LDA predicts that hexagonal Pt4GeV (space group P-6m2) (+2.4% equibiaxial strain in (0001), other strain components zero) has a density of states within about 0.2 eV of the Fermi level of 0.957 states/eV per atom, a spin polarisation near the Fermi level of 33.10 % and a largest spin moment on one atom of 1.091 μB.
optB88-vdW gives monoclinic ordered Sn0.5Ge0.5STe (space group Pm) a density of states within about 0.2 eV of the Fermi level of 0.161 states/eV per atom.
r2SCAN gives orthorhombic Hf2VCN2 (space group Imm2) (remark: not the ground state; doubtful) a density of states within about 0.2 eV of the Fermi level of 0.481 states/eV per atom.
PW91 gives B2 cobalt monoaluminide (under 6 GPa) a density of states within about 0.2 eV of the Fermi level of 0.399 states/eV per atom, a mean Fermi velocity of 2.934 10⁵ m/s, a Drude plasma energy (mean over directions) of 4.016 eV and a resistivity times mean free path, ρλ (mean over directions) of 17.17 10⁻¹⁶ Ω m².
r2SCAN predicts that trigonal ordered Sn0.125Ge0.25Si0.625 (space group P3m1) (under 6 GPa) has a density of states within about 0.2 eV of the Fermi level of 0.108 states/eV per atom.
LDA gives TaAl (space group R-3m) a density of states within about 0.2 eV of the Fermi level of 0.602 states/eV per atom and a mean Fermi velocity of 5.097 10⁵ m/s.
RPBE gives NiAs-type nickel monosulfide (initial structure: P63/mmc) a density of states within about 0.2 eV of the Fermi level of 0.685 states/eV per atom and a mean Fermi velocity of 3.238 10⁵ m/s.
PBEsol gives tetragonal LiTlZn2H6 (space group P4/mmm) (under 5 GPa) a density of states within about 0.2 eV of the Fermi level of 0.076 states/eV per atom.
WC gives rhombohedral ordered In0.5Ga0.5P0.5Sb0.5 (space group R3m) a density of states within about 0.2 eV of the Fermi level of 0.148 states/eV per atom.
r2SCAN+rVV10 gives hcp yttrium (space group P63/mmc) a density of states within about 0.2 eV of the Fermi level of 1.801 states/eV per atom and a mean Fermi velocity of 3.045 10⁵ m/s.
r2SCAN predicts that NiAl (space group P213) has a density of states within about 0.2 eV of the Fermi level of 0.273 states/eV per atom and a melting point of 1645 K. In experiments on NiAl (Pm-3m), the melting point is 1912 K.
PBEsol predicts that tetragonal RbNaCuBr4 (space group I-4m2) has a density of states within about 0.2 eV of the Fermi level of 0.396 states/eV per atom, a spin polarisation near the Fermi level of 14.28 % and a largest spin moment on one atom of 0.198 μB.
PBE gives TiAu (space group Pm-3m) (on the lattice of TiPd) a density of states within about 0.2 eV of the Fermi level of 1.350 states/eV per atom, a mean Fermi velocity of 2.846 10⁵ m/s, a spin polarisation near the Fermi level of 23.73 % and a largest spin moment on one atom of 0.499 μB. When TiAu (Pmma) is measured, the ordered moment is 0.15 μB (for Ti, at 2 K, by neutron diffraction, on a polycrystal).
LDA predicts that tetragonal ThGeSe (space group I4/mmm) (lattice fixed to that of ThGeTe) has a density of states within about 0.2 eV of the Fermi level of 0.197 states/eV per atom.
LDA predicts that tetragonal Ni5Zn2Al3 (space group P4/mmm) (+2% (100) biaxial strain) has a density of states within about 0.2 eV of the Fermi level of 0.473 states/eV per atom.
rVV10 predicts that monoclinic AlBP2 (space group C2/m) (remark: doubtful) has a density of states within about 0.2 eV of the Fermi level of 0.029 states/eV per atom.
PBE gives orthorhombic AlAg (space group Cmmm) (lattice fixed to that of IrAg) a density of states within about 0.2 eV of the Fermi level of 0.306 states/eV per atom and a mean Fermi velocity of 11.11 10⁵ m/s.
LDA gives tetragonal CdGe4Se2Te3 (space group I4mm) (remark: doubtful) a density of states within about 0.2 eV of the Fermi level of 0.161 states/eV per atom.
LDA predicts that monoclinic PtNiGeSi (space group Pm) has a density of states within about 0.2 eV of the Fermi level of 0.265 states/eV per atom.
PBEsol gives hexagonal ordered Sn0.5Ge0.5 (space group P63mc) a density of states within about 0.2 eV of the Fermi level of 0.039 states/eV per atom.
LAK gives rhombohedral ZrMoCN (space group R3m) a density of states within about 0.2 eV of the Fermi level of 0.388 states/eV per atom and a mean Fermi velocity of 4.724 10⁵ m/s.
PBEsol gives Pt6ZnSn (space group P4/mmm) a density of states within about 0.2 eV of the Fermi level of 0.736 states/eV per atom.
r2SCAN predicts that AuCuSbBi (space group P3m1) has a density of states within about 0.2 eV of the Fermi level of 0.388 states/eV per atom.
PBEsol gives tetragonal CaIn2Si2 (space group P4mm) (remark: doubtful) a density of states within about 0.2 eV of the Fermi level of 0.163 states/eV per atom.